Calculated properties

GGA-PBEsol run on bcc K finished: near-Fermi-level density of states (DOS, window half-width ≈ 0.2 eV) = 0.735 states/eV per atom, ⟨v_F⟩ = 8.368 10⁵ m/s, polarization-averaged intraband plasma energy = 4.232 eV, direction-averaged ρλ = 21.74 10⁻¹⁶ Ω m² [experiment: plasma energy 3.72 eV (bcc, optical)]
LDA run on TaMo3 (Cmmm, orthorhombic) finished: near-Fermi-level density of states (DOS, window half-width ≈ 0.2 eV) = 0.464 states/eV per atom, ⟨v_F⟩ = 7.344 10⁵ m/s
r²SCAN run on NbMo2Al (P4/mmm, tetragonal) finished: near-Fermi-level density of states (DOS, window half-width ≈ 0.2 eV) = 0.710 states/eV per atom, ⟨v_F⟩ = 3.934 10⁵ m/s
r²SCAN run on CsCl-type YZn, -1.5% uniaxial strain along [001] finished: near-Fermi-level density of states (DOS, window half-width ≈ 0.2 eV) = 0.915 states/eV per atom, ⟨v_F⟩ = 3.713 10⁵ m/s, polarization-averaged intraband plasma energy = 4.514 eV, intraband plasma energy for polarisation parallel to the basal plane = 4.551 eV, unscreened plasma frequency along c = 4.439 eV, direction-averaged ρλ = 11.01 10⁻¹⁶ Ω m²
LDA run on HfTa2C3 (P-3m1) finished: near-Fermi-level density of states (DOS, window half-width ≈ 0.2 eV) = 0.269 states/eV per atom
RPBE run on Al (Fm-3m), -1% uniaxial strain along [110] finished: near-Fermi-level density of states (DOS, window half-width ≈ 0.2 eV) = 0.388 states/eV per atom, ⟨v_F⟩ = 14.91 10⁵ m/s, polarization-averaged intraband plasma energy = 12.35 eV, direction-averaged ρλ = 5.100 10⁻¹⁶ Ω m², strain energy = 0.778 meV/atom, uniaxial stress (+ tensile, − compressive) = -1.245 GPa [experiment: unstrained Al (Fm-3m): plasma energy 15.2 eV (from fit of measured dielectric function to free-electron model, optical), product of resistivity and mean free path 7.6 10⁻¹⁶ Ω m² (single crystal, by Fuchs' model, residual resistivity against thickness)]
GGA-PBEsol run on 4H-Ag, -4.5% biaxial strain in the (0001) plane, other dimensions held finished: near-Fermi-level density of states (DOS, window half-width ≈ 0.2 eV) = 0.261 states/eV per atom, ⟨v_F⟩ = 14.05 10⁵ m/s, polarization-averaged intraband plasma energy = 9.371 eV, intraband plasma energy for polarisation parallel to the basal plane = 9.437 eV, unscreened plasma frequency along c = 9.238 eV, direction-averaged ρλ = 8.009 10⁻¹⁶ Ω m² [experiment: unstrained Ag (Fm-3m): plasma energy 9.2 eV (Drude plasma energy), plasma energy 9 eV (approximate, Drude plasma energy), plasma energy 9.1 eV (Drude, interband term separate)]
AM05 run on Pt (Fm-3m) finished: near-Fermi-level density of states (DOS, window half-width ≈ 0.2 eV) = 1.751 states/eV per atom, ⟨v_F⟩ = 4.407 10⁵ m/s, Hill shear modulus = 69.25 GPa, Hill-averaged Young's modulus = 192.6 GPa, C11 = 365.8 GPa, C12 = 256.4 GPa [experiment: shear modulus 61 GPa (fcc), Young's modulus 170 GPa (fcc), C11 347 GPa (cubic, single crystal, 298 K), C12 250.7 GPa (fcc, 298 K)]